First-principles data

[PET-OMat-S+D3(BJ) (machine-learned potential)] Janus SnSSe (space group P3m1): volume = 24.2 Å³ per atom
[MACE-MPA-0 (machine-learned potential)] ScCoBC (space group P4mm): volume = 10.6 Å³ per atom
[MEAM (force field)] A15 V3Pt (space group Pm-3n), +3% uniaxial strain along [001]: volume = 14.1 Å³ per atom; vs lab value: unstrained V3Pt (Pm-3n): volume = 13.89 Å³/atom (diffraction)
[PBE] InGa5P5As (space group P3m1), +1% uniaxial strain along [0001]: volume = 22.4 Å³ per atom
[LDA] hexagonal gallium monosulfide: volume = 20.7 Å³ per atom; vs lab value: volume = 21.57 Å³/atom (diffraction)
[MACE-MPA-0 (machine-learned potential)] Ge7Se6Te (space group C2/m), at 3 GPa: volume = 22.2 Å³ per atom
[SevenNet-0 (machine-learned potential)] tetragonal HgAl₂S₄ (space group I-4, no. 82), P = 2 GPa: volume = 22.4 Å³ per atom; vs lab value: HgAl2S4 (I-4) at ambient pressure: volume = 22.07 Å³/atom (diffraction)
[PET-OMAD-S (machine-learned potential)] monoclinic NbWAsP₃ (space group Cm, no. 8): volume = 15.6 Å³ per atom
[PET-OMAD-S (machine-learned potential)] hexagonal Y₂InP₃ (space group P-6m2, no. 187): volume = 22.0 Å³ per atom
[LDA] orthorhombic RuFe (space group Cmmm, no. 65): volume = 12.3 Å³ per atom
[PET-MAD-S 1.6 (machine-learned potential)] tetragonal ordered Al₀.₇₅Ga₀.₂₅Te (space group I422, no. 97), P = 6 GPa: volume = 24.3 Å³ per atom
[SCAN] tetragonal perovskite barium metatitanate, P = 4 GPa: volume = 12.6 Å³ per atom; vs lab value: BaTiO3 (P4mm) at ambient pressure: volume = 12.85 Å³/atom (diffraction)
[MACE-MPA-0 (machine-learned potential)] monoclinic ScAlO₃ (scandium orthoaluminate) (space group C2/m, no. 12), -0.8% (001) biaxial strain: volume = 11.4 Å³ per atom; vs lab value: unstrained ScAlO3 (Pnma): volume = 9.30 Å³/atom (diffraction)
[MACE-MPA-0 (machine-learned potential)] rhombohedral InAlNSb (space group R3m, no. 160), -2% (0001) biaxial strain: volume = 21.6 Å³ per atom
[r2SCAN] cubic Li₃SrGaTe₄ (space group P-43m, no. 215): volume = 31.6 Å³ per atom
[PET-MAD-S 1.6 (machine-learned potential)] hexagonal Ti₃Bi (space group P6₃/mmc, no. 194): volume = 18.7 Å³ per atom
[PET-MAD-S 1.6 (machine-learned potential)] hexagonal TaC (tantalum(IV) carbide) (space group P6₃/mmc, no. 194): volume = 13.0 Å³ per atom; vs lab value: TaC (Fm-3m): volume = 11.04 Å³/atom (diffraction)
[PBEsol] rhombohedral ordered AlP₀.₅As₀.₅ (space group R3m, no. 160), uniaxial [0001] strain of -3%: volume = 21.3 Å³ per atom
[PBE] trigonal PdTe₂ (palladium ditelluride) (space group P-3m1, no. 164), -1% (0001) biaxial strain: volume = 24.9 Å³ per atom; vs lab value: unstrained PdTe2 (P-3m1): volume = 23.90 Å³/atom (113 K, diffraction)
[SevenNet-0 (machine-learned potential)] rhombohedral ordered In₀.₇₅Al₀.₂₅N (space group R3m, no. 160), -3% (10-10) biaxial strain: volume = 14.2 Å³ per atom
[PET-OMAD-S (machine-learned potential)] tetragonal RbTi₂CP (space group P4mm, no. 99): volume = 22.6 Å³ per atom
[SevenNet-0 (machine-learned potential)] orthorhombic KBiHf₂O₆ (space group Pmm2, no. 25), uniaxial [010] strain of -1.5%: volume = 14.3 Å³ per atom
[PBE] MgZnSc4N4F4 (space group F-43m): volume = 13.3 Å³ per atom
[Buckingham (force field)] TiO2 (space group Pnma) (remark: doubtful: it relaxed to a cell whose proportions differ from the given one's by over 8%): volume = 17.2 Å³ per atom; vs lab value: TiO2 (P42/mnm): volume = 10.39 Å³/atom (diffraction)
[PET-MAD-S 1.6 (machine-learned potential)] WTiO4 (space group I-4m2), +1% biaxial strain in the (001) plane: volume = 11.3 Å³ per atom
[WC] hexagonal YN (yttrium(III) nitride) (space group P-6m2, no. 187): volume = 14.5 Å³ per atom; vs lab value: YN (Fm-3m): volume = 14.50 Å³/atom (diffraction)
[MEAM (force field)] hexagonal Co₅Pd₃ (space group P-6m2, no. 187): volume = 12.6 Å³ per atom
[PET-OMAD-S (machine-learned potential)] rock-salt YAs (space group Fm-3m): volume = 23.8 Å³ per atom; vs lab value: volume = 24.21 Å³/atom (diffraction)
[MACE-MPA-0+D3(BJ) (machine-learned potential)] trigonal SnZn₅S₆ (space group P3m1, no. 156): volume = 21.1 Å³ per atom
[PET-OMAD-S (machine-learned potential)] YSc2In2N5 (space group R-3m): volume = 12.3 Å³ per atom
[GFN1-xTB (tight binding)] rhombohedral CoIrNi₂Si₈ (space group R-3m, no. 166), uniaxial [0001] strain of +2%: volume = 15.0 Å³ per atom
[LDA] trigonal Cd₃MnAs₂I₂ (space group P3m1, no. 156), without spin polarization: volume = 28.3 Å³ per atom